Calculated properties

| compound | symmetry | system | functional | remark | magnetic moment per atom [μ_B/atom] | expt. |
|---|---|---|---|---|---|---|
| RhCo2 | C2/m, no. 12 | - | LDA | - | 1.0 | - |
| Mn6SiSnC2 | P4/mmm | +1.2% biaxial strain in the (001) plane | PBEsol | - | 0.6 | - |
| NdLa | R-3m, no. 166 | +1.5% biaxial strain parallel to (0001), zero out-of-plane strain | PBEsol | - | 2.1 | - |
| KTiSe2 | R3m, no. 160 | - | AM05 | - | 0.2 | - |
| FePt3 | P4/mmm, no. 123 | ε_[001] = +1.6%, uniaxial | PBEsol | - | 0.0 | unstrained Fe0.25Pt0.75 (alloy, Fm-3m): saturation moment per atom 0.94 μB (4.2 K, magnetization) |
| Nb2TiVS8 | Cm | +3% biaxial strain in the (001) plane | HSE06 | - | 0.2 | - |
| half-Heusler MnPtSn | F-43m, no. 216 | at 6 gigapascals | PW91 | - | 1.1 | MnPtSn (F-43m) at ambient pressure: saturation moment per atom 1.17 μB (ground state) |
| CFTS | Fmm2, no. 42 | +4.5% biaxial strain parallel to (100), zero out-of-plane strain | LDA | - | 0.0 | - |
| Fe2Pt2Cu3 | I4/mmm, no. 139 | - | PBE | - | 0.9 | - |
| Nd2ZnVO6 | P4/mmm, no. 123 | - | PBEsol | - | 0.7 | - |
| CeLaCo2Si2 | P4mm | - | LDA | - | 0.0 | - |
| MnFePtNi | P4mm, no. 99 | - | LDA | doubtful: it relaxed to a cell whose proportions differ from the given one's by over 8% | 1.1 | - |
| InCrO3 | Pna21, no. 33 | opposite spins on successive (010) layers | PBE+U | - | 0.0 | - |
| MgMnOTe | Pm, no. 6 | - | r2SCAN | - | 0.0 | - |
| CoFe | R-3m, no. 166 | - | WC | - | 1.8 | CoFe (Pm-3m): saturation moment per atom 2.42 μB (ordered alloy) |
| cubic molybdenum monocarbide | Fm-3m, no. 225 | at the lattice parameters of NbC | PW91 | - | 0.0 | - |